First-principles data

Compound & Symmetry & Case & Functional & Result & expt. \\
\hline
NaLiLuSbS₄ & P2/m, No. 10 & - & revTPSS & hole effective mass (harmonic mean over directions) 0.361 mₑ & - \\
TiSnZrS6 & P-31c & on the lattice of TiSnPtS6 & r2SCAN+rVV10 & ⟨d_NN⟩ 2.462 Å; avg. NN distance at the Zr site (6 neighbors) 2.552 Å & - \\
Pb₂Hg₃Se₂Te₃ & C2/m, No. 12 & - & LDA & calculated band gap 0.00 eV & - \\
Al₂Se₃ & I4₁md, No. 109 & - & mBEEF & V/N 28.2 Å^3/atom & Al2Se3 (Cc): volume 24.63 Å³/atom (diffraction) \\
Mg₂La₂Sb₂P & I4/mmm, No. 139 & - & PBEsol & lowest optical phonon frequency at Γ (imaginary shown as negative) -48.44 cm⁻¹ & - \\
BaZnIn & C2/m, No. 12 & - & PBEsol & electronic DOS in a window of about ±0.2 eV centered on the Fermi energy 0.775 states/eV per atom & - \\
La₄NiO₈ & Cmmm, No. 65 & - & PBEsol & V/N 13.4 Å^3/atom & - \\
Pd₆SbTe₂ & I4mm, No. 107 & -0.5% biaxial strain in the (001) plane & r2SCAN+rVV10 & V/N 18.8 Å^3/atom & - \\
HfTiVTe6 & P3m1 & - & TM & net spin moment 0.14 μB per atom & - \\
Al₂B₃As₃Sb₂ & Imm2, No. 44 & - & r2SCAN & V/N 19.2 Å^3/atom & - \\
Co2PdNi3 & P2/m & - & LDA & electronic DOS in a window of about ±0.2 eV centered on the Fermi energy 1.166 states/eV per atom; electron spin polarization in an energy window around E_F -71.18 %; largest local magnetic moment (spin contribution) 1.715 Bohr magnetons & - \\
Tl₂O & - & 2D slab & CHGNet 0.3.0+D3(BJ) (machine-learned potential) & lowest optical phonon frequency at Γ (imaginary shown as negative) 36.38 cm⁻¹ & - \\